{"formula": "cubic TaTiMo₂", "sg": "Fm3̄m, #225", "xc": "GGA-PBEsol", "electron-phonon coupling strength λ": 0.694, "300 K electron mean free path [nm]": 4.847}
{"formula": "cubic BN", "sg": "F4̄3m, #216", "case": "under 2 GPa pressure", "xc": "GW (G0W0@PBE)", "theoretical Eg (direct) [eV]": 11.09, "observed": "BN (hexagonal (layered), P63/mmc): smallest direct gap = 6.42 eV (film, 300 K, photocurrent excitation spectroscopy)"}
{"formula": "zinc-blende AlAs", "xc": "PBEsol on HSE06 bands with spin–orbit coupling", "isotropically averaged electron mobility μe at 300 K [cm²/Vs]": 464.1, "mean mobility of electrons parallel to the strained plane at T = 300 K [cm²/Vs]": 464.1, "μe at 300 K (⊥ strained plane) [cm²/Vs]": 464.1, "orientation-averaged mobility of holes at 300 K [cm²/Vs]": 189.4, "300 K average hole mobility in the plane of the applied strain [cm²/Vs]": 189.4, "hole mobility perpendicular to the strained plane at 300 K [cm²/Vs]": 189.4, "observed": "electron mobility = 280 cm²/(V s) (300 K, Hall mobility, highest experimental value), hole mobility = 100 cm²/(V s) (approximate)"}
{"formula": "Ni3Pd", "sg": "P63/mmc", "xc": "GGA-PBE", "net spin moment [μB/atom]": 0.58, "observed": "Ni0.75Pd0.25 (alloy, Fm-3m): saturation moment per atom = 0.59 μB"}
{"formula": "cubic NaSbF₆", "sg": "Fm3̄m, #225", "case": "uniaxially strained by +3% along [111]", "xc": "BLYP", "remark": "doubtful", "hole eff. mass (directional harmonic avg.) [m₀]": 4.750}
{"formula": "rock-salt SnTe", "case": "under 3 GPa pressure", "xc": "GGA-PBEsol", "B0 [GPa]": 61, "observed": "SnTe (cubic, Fm-3m) at ambient pressure: bulk modulus = 43.3 GPa (single crystal, 250 K, from single-crystal elastic constants)"}
{"formula": "cubic perovskite CsCdF₃", "sg": "Pm3̄m, #221", "case": "under biaxial strain of -1% in the (001) plane", "xc": "LDA", "cell volume per atom [Å^3/atom]": 16.6}
{"formula": "wurtzite ZnO", "sg": "P63mc", "case": "+2.4% biaxial strain in the (0001) plane", "xc": "WC", "cell volume per atom [Å^3/atom]": 12.1, "observed": "unstrained ZnO (P63mc): volume = 11.90 Å³/atom (298 K, diffraction)"}